{"formula": "HfCuGe2(101) surface", "sg": "P4/nmm", "case": "3.5 Å thick film", "observed": "bulk HfCuGe2 (P4/nmm): band gap 0 eV (a metal, no gap)", "xc": "rev-vdW-DF2", "calculated E_gap [eV]": 0.00}
{"formula": "WPd3", "case": "(100) thin film, ~9 Å slab cut parallel to the {0001} planes of the hexagonal parent structure", "xc": "HSE12s", "calculated E_gap [eV]": 0.00}
{"formula": "LiTlSe2", "sg": "I-42d", "case": "(110) surface, 6.3 Å film", "xc": "HSE", "calculated E_gap [eV]": 2.14}
{"formula": "MgLaPd2Zn(100) surface", "sg": "I-4m2", "case": "4.0 Å thick film", "xc": "r²SCAN", "calculated E_gap [eV]": 0.00}